Benchmark for C6H12CaO12Zn (C2/c)

Volume
- calculated, r2SCAN+rVV10: 8.88 Å³/atom
- expt.: 9.42 Å³/atom (292 K, diffraction)